1. cubic hafnium orthosilicate [F4̄3m]: HSE06 formation enthalpy -3.2 eV atom⁻¹; vs expt.: HfSiO4 (I41/amd): formation enthalpy = -2050 kJ/mol (powder, 298 K, drop solution calorimetry)
2. trigonal BiCdTlCl₆ [P312]: MACE-MPA-0 (machine-learned potential) formation enthalpy -1.2 eV atom⁻¹
3. tetragonal InAu₂Pd [P4/mmm]: PBEsol formation enthalpy -0.3 eV atom⁻¹
4. monoclinic SnCdK₂S₃Se [Cm]: vdW-DF3-opt1 formation enthalpy -0.9 eV atom⁻¹
5. Pb5GeTe6 [C2/m]: r2SCAN formation enthalpy -0.4 eV atom⁻¹
6. trigonal LaMg₂As₂ [P3̄m1]: AM05 formation enthalpy -0.9 eV atom⁻¹
7. Al2Si2O7 [C2/m]: optB88-vdW formation enthalpy -3.1 eV atom⁻¹; vs expt.: Al2Si2O7 (metakaolinite): formation enthalpy = -792.7 kcal/mol (298 K)
8. LaAlF6 [Fm-3m]: AM05 (remark: doubtful: it includes the strain energy of another functional's geometry) formation enthalpy -3.8 eV atom⁻¹
9. monoclinic Ni₁₀SnMn [C2/m]: PBEsol formation enthalpy -0.1 eV atom⁻¹
10. Sc3TaO [Pm-3m]: r2SCAN+D3(BJ) formation enthalpy -1.1 eV atom⁻¹
11. cubic potassium hexafluoroantimonate(V) [Fm3̄m]: HSE06 formation enthalpy -2.7 eV atom⁻¹
12. tetragonal PbAg₂MgS₄ [P4̄2m]: AM05 formation enthalpy -0.4 eV atom⁻¹
13. triclinic ordered P₂Se₀.₇₅S₀.₂₅ [P1]: HSE06+D3(BJ) formation enthalpy 0.0 eV atom⁻¹
14. orthorhombic NbTaCN [Imm2]: LDA formation enthalpy -1.1 eV atom⁻¹
15. cubic SnPdSc [F4̄3m]: mBEEF formation enthalpy -1.0 eV atom⁻¹
16. orthorhombic AlRhMo₂ [Pmmm]: vdW-DF-C09 (remark: doubtful: it includes the strain energy of another functional's geometry) formation enthalpy -0.2 eV atom⁻¹